Simulation summary

Q: What does r2SCAN give for LaRu2In2B (P4/mmm)?
A: The calculated band gap is 0.00 eV.

Task: estimate the LDA result for Sc3ZnAl2 (P4/mmm) (+1.5% isotropic strain within the (110) plane).
Answer: density of states within about 0.2 eV of the Fermi level 0.603 states/eV per atom, energy relative to the unstrained cell 4.984 meV/atom and mean in-plane stress, positive in tension 2.847 GPa

Task: estimate the r2SCAN result for ordered Zn0.5Hg0.5Te (Pmn2_1) (pressure: 1 GPa).
Answer: lowest optical phonon at the zone centre (negative if imaginary) 17.33 cm⁻¹

Q: What does HSE06 give for MgZn2SeTe2 (I-4m2)?
A: The volume is 28.4 Å³/atom.

Task: estimate the PBEsol result for BaSr2MgO (P4/mmm).
Answer: volume 30.3 Å³/atom

Q: What does MGGAC give for HfNbC2 (R-3m) (+1% isotropic strain within the (11-20) plane) (remark: doubtful: the average over energy may be far from the value at the Fermi level itself, and can even change the other way)?
A: The density of states within about 0.2 eV of the Fermi level is 0.306 states/eV per atom.

Q: What does r2SCAN give for BaSrCoNiO6 (F-43m)?
A: The density of states within about 0.2 eV of the Fermi level is 0.483 states/eV per atom, the spin polarisation near the Fermi level is -47.75 % and the largest spin moment on one atom is 2.474 μB.

Task: estimate the r2SCAN result for Rh3AsP (I2_12_12_1) (+2.4% isotropic strain within the (100) plane).
Answer: lowest optical phonon at the zone centre (negative if imaginary) -80.09 cm⁻¹

Task: estimate the HSE06 result for Al2BiSbTe4 (P2/m).
Answer: volume 27.6 Å³/atom

Q: What does PBEsol give for ordered Ga0.4Al0.6N (R3m) (-2.4% isotropic strain within the (0001) plane) (remark: without LO-TO splitting)?
A: The highest zone-center phonon frequency is 852 cm-1.

Q: What does r2SCAN+SOC give for ordered W1.5Mo0.5Ru (Cmmm)?
A: The volume is 15.2 Å³/atom.

Q: What does vdW-DF3-opt1 give for GaN (P4_2/mnm)?
A: The volume is 12.0 Å³/atom.
In experiments on GaN (P63mc), the volume is 11.52 Å³/atom (diffraction).

Q: What does r2SCAN+D3(BJ) give for ZrVBr6 (P-31m) (pressure: 4.5 GPa)?
A: The change in volume is -16.15 %.

Task: estimate the WC result for AuIn5 (P4/mmm) (remark: doubtful: it includes the strain energy of another functional's geometry).
Answer: formation energy -0.05 eV/atom

Q: What does AM05 give for KBr2 (C2/m) (+3% isotropic strain within the (100) plane)?
A: The energy relative to the unstrained cell is 2.710 meV/atom and the mean in-plane stress, positive in tension is 0.333 GPa.

Task: estimate the r2SCAN result for delta-Ga2O3 (pressure: 3 GPa).
Answer: static dielectric constant 11.9
As measured, Ga2O3 (β, monoclinic, C2/m) at ambient pressure has a static permittivity of 10.

Q: What does HISS give for La6Al2O (Fm-3m) (remark: without LO-TO splitting)?
A: The highest zone-center phonon frequency is 307 cm-1.

Q: What does PBEsol+DMFT give for CoCu2 (P-62m)?
A: The calculated band gap is 0.00 eV.

Q: What does r2SCAN give for Ag2CdGeSeTe3 (Cm) (-1% uniaxial deformation along [100])?
A: The calculated band gap is 0.15 eV.

Task: estimate the MS1 result for ordered Sn0.5Si0.5O2 (P222_1).
Answer: mean electron effective mass 0.69 m_e

Q: What does PET-OMAD-S (machine-learned potential) give for β-PtAl (remark: doubtful: this method may have relaxed the cell to another structure than the given one; without LO-TO splitting)?
A: The highest zone-center phonon frequency is 227 cm-1.

Q: What does r2SCAN give for Ba4HfGe3O12 (P4/mmm)?
A: The shear modulus (Hill average) is 115.1 GPa, the Young's modulus (Hill average) is 281.7 GPa, the Poisson's ratio (Hill average) is 0.224, the longitudinal speed of sound in a polycrystal is 6.567 km/s and the transverse speed of sound in a polycrystal is 3.918 km/s.

Task: estimate the r2SCAN result for Cu2CdSnSSe3 (Cm) (+3% uniaxial deformation along [010]).
Answer: volume 23.9 Å³/atom

Q: What does r2SCAN give for GeTe2 (Pbcn) ([100]–[001] shear strain: +2.25%)?
A: The energy relative to the unstrained cell is 1.184 meV/atom and the shear stress is 0.547 GPa.